## cubic Mn$_3$RhN (space group Pm$\bar{3}$m, No. 221), pressure: 3 GPa
LDA results
volume: 9.9 Å³ per atom

## tetragonal AgNiCu$_2$ (space group P4mm, No. 99)
SevenNet-l3i5 (machine-learned potential) results
remark: without LO-TO splitting
top optical phonon: 240 cm⁻¹

## rhombohedral Pb$_2$HfTiO$_6$ (space group R3m, No. 160)
PBEsol results
hole mass (harmonic mean over directions): 0.595 m_e
energy relative to the Amm2 structure: -2.93 meV/atom

## cubic HfPtSn (space group F$\bar{4}$3m, No. 216)
LDA results
volume: 20.5 Å³ per atom
observed: volume = 20.94 Å³/atom (diffraction)

## tetragonal TiV$_4$Si$_3$ (space group I4/mcm, No. 140), (001) biaxial strain, ε = +2.4%
rSCAN results
remark: doubtful: the average over energy may be far from the value at the Fermi level itself, and can even change the other way
density of states within about 0.4 eV of the Fermi level: 0.742 states/eV per atom

## orthorhombic KTlMnO$_2$ (space group Ama2, No. 40)
r2SCAN results
largest spin moment on one atom: 4.280 μB

## orthorhombic Li$_2$ScTa (space group Pmm2, No. 25)
SevenNet-l3i5 (machine-learned potential) results
remark: without LO-TO splitting
top optical phonon: 395 cm⁻¹

## Sn3S2Se4 (space group R3), at 2 GPa
PBE+D3(BJ) results
lowest optical phonon at the zone centre (negative if imaginary): 61.79 cm⁻¹

## TiCo6Ge3Si3 (space group P-6m2)
MS2 results
remark: doubtful: it includes the strain energy of another functional's geometry
energy of formation: -0.44 eV per atom

## hexagonal-diamond Ge (space group P6$_3$/mmc, No. 194), (0001) in-plane biaxial strain of +2.4%, no out-of-plane cell relaxation
GFN1-xTB (tight binding) results
energy relative to the unstrained cell: 13.53 meV/atom
mean in-plane stress, positive in tension: 3.496 GPa

## orthorhombic TiSO$_5$ (space group Pnma, No. 62), -2% [010] uniaxial strain
PBEsol results
longest distance from O to its first shell of neighbours: 1.782 Å
mean transverse strain: 0.532 %

## SiGe (space group P3m1), -1.5% uniaxial strain along [1-100], other dimensions held
GFN1-xTB (tight binding) results
remark: without LO-TO splitting
top optical phonon: 395 cm⁻¹
observed: Si0.5Ge0.5 (diamond-type random alloy, Fd-3m): highest zone-centre phonon = 490 cm⁻¹ (film, 300 K, Raman scattering)

## cubic SrTiO$_3$ (space group Pm$\bar{3}$m, No. 221), +0.8% [111] uniaxial strain
PET-OMAD-S (machine-learned potential) results
lowest optical phonon at the zone centre (negative if imaginary): -88.51 cm⁻¹

## tetragonal TeSe$_3$ (space group P4/mmm, No. 123), +1.6% [001] uniaxial strain
r2SCAN results
volume: 25.0 Å³ per atom

## alpha-KHF$_2$, +1.5% [110] uniaxial strain
PBEsol results
remark: doubtful; without LO-TO splitting
top optical phonon: 1648 cm⁻¹
observed: unstrained KHF2 (I4/mcm): highest zone-centre phonon = 1450 cm⁻¹ (infrared absorption between 90 and 293 K)

## Ge2Sb2S2Te3 (space group Cm), at 2 GPa
PBE results
remark: doubtful: the gap is so narrow that the bands may be crossed or inverted
computed band gap: 0.14 eV

## tetragonal BaPbSr$_2$Hf$_4$O$_{12}$ (space group I4/mmm, No. 139), (001) biaxial strain, ε = +0.5%
r2SCAN results
strain normal to the (001) plane: -0.241 %

## monoclinic Ga$_4$Al$_2$P$_5$Sb (space group Cm, No. 8), (010) biaxial strain, ε = +1.6%
PBEsol results
longest distance from P to its first shell of neighbours: 2.449 Å
strain normal to the (010) plane: -0.850 %

## tetragonal NaAg$_2$NbTe$_4$ (space group I$\bar{4}$2m, No. 121)
PBEsol results
density: 5.315 g/cm³
mean distance to the nearest neighbour: 2.700 Å
lattice constant a: 6.686 Å
lattice constant c: 11.77 Å
mean distance from the Nb site to its 4 nearest neighbours: 2.606 Å

## orthorhombic Mg$_2$SnSe$_3$ (space group Immm, No. 71), lattice fixed to that of Mg$_2$SnS$_3$
PBEsol results
lowest optical phonon at the zone centre (negative if imaginary): 67.84 cm⁻¹

## rhombohedral Ru$_4$Ir$_3$ (space group R$\bar{3}$m, No. 166)
PET-OMat-S (machine-learned potential) results
energy of formation: 0.01 eV per atom

## MgZnO2 (space group R-3m), +1% uniaxial strain along [11-20]
PBEsol results
static permittivity: 16.8

## rhombohedral Li$_4$Fe$_3$NiO$_8$ (space group R$\bar{3}$m, No. 166)
PET-OMat-S (machine-learned potential) results
volume: 9.2 Å³ per atom

## orthorhombic La$_2$IrAuSi$_2$ (space group Imm2, No. 44), -1.5% [100] uniaxial strain
PBEsol results
density of states within about 0.2 eV of the Fermi level: 0.670 states/eV per atom
energy relative to the unstrained cell: 1.459 meV/atom
uniaxial stress, positive in tension: -1.437 GPa